With HSE06, we obtain for Rh₂Ni₃ [Immm] ((100) plane strained biaxially by -0.5%) a calculated band-gap energy of 0.00 eV.

Calculations on CsRbBr2F2 [I4mm] (at 3 GPa) with HSE06 yield a calculated band-gap energy of 3.84 eV.

Calculations on Cs₄SiGeS₆ [Cm] (at 4 GPa) with HSE06 yield a calculated band-gap energy of 3.74 eV.

Calculations on CoAl₄As₄Se [R3m] with HSE06 yield a calculated band-gap energy of 1.51 eV.

Calculations on KAgTe [P-6m2] with ωB97X yield a calculated band-gap energy of 5.23 eV.

Calculations on Ag3AuSe2 [R32] with HSE06 yield a calculated band-gap energy of 1.55 eV. Experimentally, Ag3AuSe2 (I4132) has a band gap of 0.9 eV (powder, diffuse reflectance).

Calculations on Sn₇GeAs₈Se₈ [P2] (at 3 GPa) with r2SCAN+D3(BJ) yield a calculated band-gap energy of 1.23 eV.

With LDA+U, we obtain for Cd4S2SeTe [R3m] a calculated band-gap energy of 0.00 eV.

Calculations on Sc6Al2NO [Fm-3m] with HSE06 yield a calculated band-gap energy of 0.00 eV.

Calculations on Pb₆HfO₈ [Fm3̄m] with DSH+SOC yield a calculated band-gap energy of 0.68 eV.

Calculations on InGa₂B₂N₅ [R3m] (at 1.5 GPa) with HISS yield a calculated band-gap energy of 3.04 eV.

With HSE06, we obtain for GaAlSe₃ [Cc] (at the lattice parameters of GaAlS₃) a calculated band-gap energy of 2.28 eV.

With r2SCAN0, we obtain for ZnAlPSe [R3m] ((0001) plane strained biaxially by +2.4%) a calculated band-gap energy of 3.72 eV.

Calculations on SrMg3SnN4 [Cm] (+2.25% biaxial strain in the (001) plane, other dimensions held) with optB86b-vdW yield a calculated band-gap energy of 0.96 eV.

Calculations on CaZn₂WO₆ [R3] with HSE06 yield a calculated band-gap energy of 4.41 eV.

With HSE06@PBE, we obtain for vacancy-ordered double perovskite Cs₂PtCl₆ [Fm3̄m] a calculated band-gap energy of 3.39 eV. As measured, it has an optical gap of 2.16 eV (powder).